Computed values

Task: estimate the PET-OMat-S (machine-learned potential) result for Pd$_2$Ag$_7$Cu$_3$Sn$_4$ (No. 6).
Answer: formation energy -0.07 eV/atom

Q: What does HSE give for Ba2ZrTiO6 (P4mm) (started as P4mm)?
A: The theoretical smallest direct gap is 3.913 eV.

Task: estimate the GGA-PBEsol result for sphalerite-type CdSe.
Answer: lattice constant a 6.089 Å, density 5.630 g/cm³, mean distance to the nearest neighbour 2.637 Å, shortest distance from Se to its first shell of neighbours 2.637 Å and longest distance from Se to its first shell of neighbours 2.637 Å
When it is measured, a = 6.05 Å (cubic, 300 K) and the density is 5.7 g/cm³ (zincblende, 300 K).

Q: What does PET-OMat-S (machine-learned potential) give for BaFe$_2$TiO$_6$ (No. 146) (remark: without LO-TO splitting)?
A: The highest zone-center phonon frequency is 657 cm-1.

Q: What does PET-MAD-S 1.6 (machine-learned potential) give for hcp Fe (No. 194) (+1.5% biaxial strain in the (0001) plane)?
A: The volume is 10.1 Å³/atom.
Measurements on unstrained Fe (Im-3m) find a volume of 11.78 Å³/atom (298 K, diffraction).

Q: What does MACE-MPA-0 (machine-learned potential) give for Al3P2As (P3m1) (-2.4% biaxial strain in the (0001) plane, other dimensions held)?
A: The energy relative to the unstrained cell is 17.91 meV/atom and the mean in-plane stress, positive in tension is -5.828 GPa.

Task: estimate the GFN1-xTB (tight binding) result for ordered Sn$_{0.5}$Ge$_{0.5}$ (No. 186) (remark: without LO-TO splitting).
Answer: highest zone-center phonon frequency 236 cm-1

Task: estimate the r²SCAN result for ordered Si$_{0.5}$Ge$_{0.5}$ (No. 40) (-0.8% uniaxial strain along [100]).
Answer: longest distance from Si to its first shell of neighbours 2.419 Å and mean transverse strain 0.144 %

Q: What does r2SCAN+rVV10 give for Ta$_2$Mo$_2$SeTe$_7$ (No. 6) (+2.25% biaxial strain in the (001) plane, other dimensions held)?
A: The mean distance to the nearest neighbour is 2.735 Å, the shortest distance from Te to its first shell of neighbours is 2.697 Å and the longest distance from Te to its first shell of neighbours is 2.912 Å.

Task: estimate the MACE-MPA-0 (machine-learned potential) result for MgPb$_4$SSe$_4$ (No. 107) (+0.8% biaxial strain in the (110) plane).
Answer: energy relative to the unstrained cell 1.045 meV/atom and mean in-plane stress, positive in tension 0.716 GPa

Task: estimate the GGA-PBEsol result for ordered PbTe$_{0.5}$S$_{0.5}$ (No. 166) (+3% biaxial strain in the (0001) plane).
Answer: theoretical band gap 0.24 eV

Task: estimate the GGA-PBEsol result for Li$_2$TiF$_6$ (No. 136) (-3% biaxial strain in the (001) plane).
Answer: strain normal to the (001) plane 1.804 %

Q: What does GGA-PBEsol give for cubic CuRh$_2$O$_4$ (-0.75% uniaxial strain along [110])?
A: The theoretical band gap is 0.00 eV.

Task: estimate the GGA-PBEsol result for orthorhombic Ba2SiO4 (Pnma) (-0.75% biaxial strain in the (010) plane) (remark: doubtful).
Answer: hole mass (harmonic mean over directions) 2.278 m_e

Task: estimate the RPBE result for NiB (P63/mmc) (+3% biaxial strain in the (0001) plane).
Answer: density of states within about 0.2 eV of the Fermi level 0.583 states/eV per atom, mean Fermi velocity 3.553 10⁵ m/s, energy relative to the unstrained cell 12.03 meV/atom and mean in-plane stress, positive in tension 7.734 GPa

Task: estimate the LDA result for h-BN (No. 194) (-1% biaxial strain in the (0001) plane) (remark: doubtful).
Answer: hole mass (harmonic mean over directions) 1.071 m_e

Q: What does r²SCAN give for MnTiO$_3$ (No. 161) (+3% biaxial strain in the (0001) plane)?
A: The lattice constant a is 5.330 Å, the lattice constant c is 13.45 Å, the density is 4.540 g/cm³, the mean distance to the nearest neighbour is 1.936 Å, the shortest distance from Ti to its first shell of neighbours is 1.883 Å and the longest distance from Ti to its first shell of neighbours is 1.883 Å.
In the lab, unstrained MnTiO3 (II, R3c) shows a = 5.205, c = 13.699 Å (298 K). In the lab, unstrained MnTiO3 (LiNbO3 structure (MnTiO3-II), R3c) shows a density of 4.68 g/cm³.

Task: estimate the vdW-DF2 result for WNbS$_2$Se$_2$ (No. 156).
Answer: density of states at the Fermi level 0.506 states/eV per atom

Q: What does HSE give for ordered MgS$_{0.2}$Te$_{0.8}$ (No. 160)?
A: The theoretical smallest direct gap is 2.708 eV.

Q: What does GGA-PBEsol give for B20 CoSi (P213) (-1% biaxial strain in the (001) plane) (remark: without LO-TO splitting)?
A: The highest zone-center phonon frequency is 453 cm-1.
When unstrained CoSi (P213) is measured, the highest zone-centre phonon is 420 cm⁻¹ (single crystal, infrared reflectivity).

Q: What does LDA give for AlN (No. 194)?
A: The hole mass (harmonic mean over directions) is 1.881 m_e.

Q: What does HSE06@PBE give for Tl2TeCl6 (Fm-3m)?
A: The theoretical smallest direct gap is 3.334 eV.

Task: estimate the PET-OMat-S+D3(BJ) (machine-learned potential) result for SnGeSSe3 (P3m1).
Answer: bulk modulus 42 GPa

Task: estimate the GGA-PBEsol result for BeTe (No. 216).
Answer: shear modulus (Hill average) 40.69 GPa, Young's modulus (Hill average) 99.66 GPa, elastic constant C11 99.93 GPa, elastic constant C12 40.50 GPa and elastic constant C44 50.23 GPa
In experiments on BeTe (F-43m), the C11 is 89 GPa (film, Raman frequencies of folded acoustic phonons).

Task: estimate the LAK result for Sc$_2$Al$_3$B$_3$N$_8$ (No. 6).
Answer: theoretical smallest direct gap 2.817 eV

Task: estimate the r2SCAN+D3(BJ) result for SrGa$_2$Al$_2$ (No. 44) (remark: doubtful: it includes the strain energy of another functional's geometry).
Answer: formation energy -0.38 eV/atom

Task: estimate the LDA result for Fe2CoCu (P2/m).
Answer: volume 10.8 Å³/atom

Task: estimate the GGA-PBE result for Ti3AlC2 (P63/mmc).
Answer: density of states within about 0.4 eV of the Fermi level 0.329 states/eV per atom

Q: What does GGA-PBEsol give for BaNiF4 (Cmc21) (+1.5% uniaxial strain along [100], other dimensions held)?
A: The largest spin moment on one atom is 1.683 μB, the energy relative to the unstrained cell is 0.981 meV/atom and the uniaxial stress, positive in tension is 2.144 GPa.
In experiments on unstrained BaNiF4 (Cmc21), the ordered moment is 2 μB (for Ni, approximate; moments along b axis).

Task: estimate the PET-OMat-S (machine-learned potential) result for HfNi$_2$Si$_2$ (No. 139).
Answer: volume 13.5 Å³/atom

Task: estimate the PBE+SOC result for Ag2CuSn (P3m1) (at 5 GPa).
Answer: density of states within about 0.2 eV of the Fermi level 0.321 states/eV per atom and mean Fermi velocity 9.383 10⁵ m/s

Q: What does PBE+D3(BJ) give for ordered W$_{0.5}$Mo$_{0.5}$S$_2$ (No. 187) (at 1.5 GPa)?
A: The lattice constant a is 3.138 Å, the lattice constant c is 11.89 Å, the density is 6.683 g/cm³, the mean distance to the nearest neighbour is 2.398 Å, the shortest distance from Mo to its first shell of neighbours is 2.394 Å and the longest distance from Mo to its first shell of neighbours is 2.394 Å.